Simulation summary

Q: What does r2SCAN give for Cu2CdSnO4 (P-3m1)?
A: The near-Fermi-level density of states (DOS, window half-width ≈ 0.2 eV) is 0.550 states/eV per atom and the highest spin magnetic moment among all atomic sites is 0.000 μ_B.

Q: What does GFN1-xTB (tight binding) give for TiC (P3m1)?
A: The cell volume per atom is 11 Å^3/atom.
Experimentally, TiC (Fm-3m) has a volume of 10.13 Å³/atom (diffraction).

Task: estimate the PBE result for LaAgO2 (P-6m2).
Answer: DOS(EF) 0.046 states/eV per atom

Task: estimate the optB88-vdW result for B2NSb (Cmm2).
Answer: E_f 0.6 eV atom⁻¹